DFT results

PBEsol, quasi-harmonic to first order gives BaNbO6Ta [P63] a mean linear thermal expansion at 300 K by PBEsol of 4.7 10⁻⁶/K, a mean linear thermal expansion from 300 to 1000 K by PBEsol of 5.7 10⁻⁶/K, a mean Grüneisen parameter at 300 K by PBEsol of 0.55 and a thermal pressure coefficient at 300 K by PBEsol of 1.13 MPa/K.

DFT-HSE06 predicts that beta-tellurium dioxide [Pbca] has an electronic permittivity of 3.97, a lowest optical vibration at Γ of 20 cm⁻¹ and a highest vibration at Γ, with the longitudinal shift of 817 cm⁻¹. As measured, TeO2 (alpha, tetragonal paratellurite, P41212) has an electronic permittivity of 5.38 (single crystal, along c, 300 K, FT-IR reflectance).

DFT-r2SCAN gives Pb2S6Ta3 [R3m] a spin polarisation of the current, negative for the minority spin of 0.0 %, a lowest plasma frequency of any direction of 0.67 eV, a highest plasma frequency of any direction of 5.04 eV, a resistivity times mean free path of 19.2 10⁻¹⁶ Ω m², a resistivity times mean free path, along the best axis of 13.0 10⁻¹⁶ Ω m² and a resistivity times mean free path, along the worst axis of 423.9 10⁻¹⁶ Ω m².

r2SCAN+rVV10 gives ordered RaBa0.5Ca0.5Bi [Immm] an energy of formation of -0.92 eV per atom.

r2SCAN+rVV10 predicts that B2H6Sr [R3m] has a volume of 10.2 Å³ per atom.

r2SCAN, for the best-conducting or the mean polarisation predicts that ordered InTe0.5Se0.5 [R-3m] has an energy of the lowest plasmon for the best-conducting or the mean polarisation of 1.69 eV.

DFT-r2SCAN predicts that BiInMoO6 [Pca21] has a computed band gap of 2.15 eV.

rev-vdW-DF2 gives lutetium carbodiimide [C2/m] an energy above competing phases of 9 meV/atom.